B20 CoSi (-1% uniaxial strain along [001]) was studied in MACE-MPA-0 (machine-learned potential) (remark: without LO-TO splitting), where its ω<sub>max</sub>(Γ) equals 420 cm^-1. Experimentally, unstrained CoSi (B20 cubic, P213) has a highest zone-centre phonon of 423.4 cm⁻¹ (single crystal, 40 K, inelastic neutron scattering).
GeOs<sub>4</sub>Si<sub>3</sub> (space group R3, #146) (+1.5% biaxial strain in the (11-20) plane) was studied in HSE06@PBE, where its calculated bandgap energy equals 0.84 eV.
Within PBEsol, tetragonal O<sub>3</sub>RuSr (space group I4/mcm, #140) (+2.25% biaxial strain in the (001) plane) is found to have a net magnetic moment μ of 0.13 Bohr magnetons per atom. As measured, unstrained O3RuSr (orthorhombic) has a saturation moment per atom of 0.28 μB (low temperature).
BrLi (space group Fm-3m, #225) (on the lattice of LiCl) was studied in HSE06@PBE, where its calculated bandgap energy equals 6.88 eV. In the lab, unstrained BrLi (NaCl structure, Fm-3m) shows a band gap of 7.95 eV.